Computed values

1. CuSe2O5 (C2/c), +1.5% (010) biaxial strain: r²SCAN+D3(BJ) (remark: not the ground state; doubtful) highest spin moment of any atom 0.648 μ_B, energy relative to the unstrained structure 0.458 meV atom⁻¹; vs experiment: unstrained CuSe2O5 (monoclinic, C2/c): ordered moment = 0.52 μB (single crystal, for Cu, 6 K, single-crystal neutron diffraction)